Simulation summary

tetragonal VO(PO₄) (space group P4/n, No. 85) | r2SCAN+rVV10 | shear modulus: 52 GPa | Young's modulus: 119 GPa
orthorhombic Bi₂O₃ (space group Fdd2, No. 43) | r2SCAN meta-GGA | density: 6.34 g/cm³ | energy above competing phases: 197 meV/atom | cohesive energy: 3.70 eV/atom; vs lab value: Bi2O3 (monoclinic, P21/c): cohesive energy = 3.573 eV per atom (0 K); Bi2O3 (α, P21/c): density = 9.4 g/cm³ (X-ray density)
trigonal RuIr₁₁ (space group P3̄m1, No. 164) | r2SCAN meta-GGA | density: 21.68 g/cm³ | energy above competing phases: 2 meV/atom | cohesive energy: 7.08 eV/atom | states at Fermi level: 0.76 per eV per atom
FeMoO3 (space group R-3) | r2SCAN+U | theoretical band gap: 1.1 eV
triclinic AlSi₅B₂₃ (space group P1, No. 1) | r2SCAN+rVV10 | formation energy: 0.0 eV per atom
orthorhombic ScAlSiO₅ (space group Pnma, No. 62) | r2SCAN meta-GGA | density: 3.13 g/cm³ | energy above competing phases: 53 meV/atom | cohesive energy: 6.66 eV/atom
BiNbReO6 (space group Pc) | HSE06 hybrid DFT | theoretical least direct gap: 1.99 eV | density: 7.82 g/cm³ | energy above competing phases: 136 meV/atom
orthorhombic Y₂CuO₄ (space group Cmce, No. 64) | r2SCAN+U | theoretical least direct gap: 1.78 eV
ZrNbMoN5 (space group Pnma) | r2SCAN meta-GGA | theoretical band gap: 1.3 eV
monoclinic Mg₂Cr₅C₃ (space group P2₁/m, No. 11) | r2SCAN meta-GGA | volume: 12 Å³ per atom
trigonal ZnBe₅N₄ (space group P3m1, No. 156) | r2SCAN meta-GGA | formation energy: -1.0 eV per atom
mackinawite (FeS) (space group P4/nmm), (001) surface | r2SCAN+rVV10 | work function: 4.9 eV
MgZn2Be2Te5 (space group P1) | r2SCAN+rVV10 | volume: 27 Å³ per atom
triclinic RbSrSi₂NH₆F₂₂ (space group P1, No. 1) | r2SCAN meta-GGA | shear modulus: 5 GPa | Young's modulus: 14 GPa
orthorhombic LaAg (space group Cmcm, No. 63) | r2SCAN meta-GGA | theoretical band gap: 0.0 eV; vs lab value: LaAg (Pm-3m): band gap = 0 eV (a metal, no gap)
orthorhombic CrAuAl₂ (space group Pmn2₁, No. 31), treated as non-magnetic | r2SCAN meta-GGA | volume: 14 Å³ per atom
N2Se2SCl (space group Pbca) | HSE06+D3 | theoretical band gap: 2.1 eV
triclinic Fe₂SeS₂ (space group P1̄, No. 2) | r2SCAN+rVV10 | formation energy: -0.5 eV per atom
orthorhombic Ga₃Al₁₀O₁₇ (space group Cmcm, No. 63) | r2SCAN meta-GGA | magnetic moment: 0.0 μB per atom
orthorhombic Zr₃O₃N₂ (space group Cmcm, No. 63) | HSE06 hybrid DFT | theoretical band gap: 4.1 eV
rhombohedral UReO₆ (space group R3̄, No. 148) | r2SCAN+rVV10 | density: 7.72 g/cm³ | energy above competing phases: 110 meV/atom | cohesive energy: 6.29 eV/atom | states at Fermi level: 0.37 per eV per atom
tetragonal ZnO (space group I4/mcm, No. 140) | r2SCAN meta-GGA | theoretical band gap: 1.2 eV; vs lab value: ZnO (P63mc): band gap = 3.3 eV (298 K)
monoclinic ZrMoO₅ (space group P2₁/c, No. 14) | r2SCAN+rVV10 | formation energy: -2.8 eV per atom
tetragonal MgCoS₂ (space group I4̄2d, No. 122) | r2SCAN meta-GGA | density: 2.99 g/cm³ | energy above competing phases: 60 meV/atom | cohesive energy: 4.12 eV/atom
rhombohedral InRuO₃ (space group R32, No. 155) | r2SCAN meta-GGA | formation energy: -1.3 eV per atom
tetragonal CdAl₂GeP₄ (space group I4̄, No. 82) | HSE06 hybrid DFT | theoretical band gap: 1.8 eV
Fr4RaSr2CaBi4 (space group Pmn21), (011) surface | r2SCAN+rVV10 (remark: may be polar) | surface energy: 0.4 J/m²
monoclinic Cu₂FeAlO₅ (space group Cc, No. 9) | r2SCAN+U | density: 5.26 g/cm³ | energy above competing phases: 105 meV/atom
half-Heusler LiMgAs | HSE06 hybrid DFT | theoretical least direct gap: 2.50 eV | theoretical band gap with spin-orbit coupling: 1.84 eV | density: 3.01 g/cm³ | energy above competing phases: -85 meV/atom
monoclinic CaCuP₄O₁₂ (space group C2/c, No. 15) | r2SCAN meta-GGA | formation energy: -2.3 eV per atom
Ge3MoN3 (space group P-6m2) | r2SCAN meta-GGA | formation energy: -0.1 eV per atom
orthorhombic LiMgTi₄V₂N₈ (space group C222, No. 21) | DFT (PBEsol) | formation energy: -1.5 eV per atom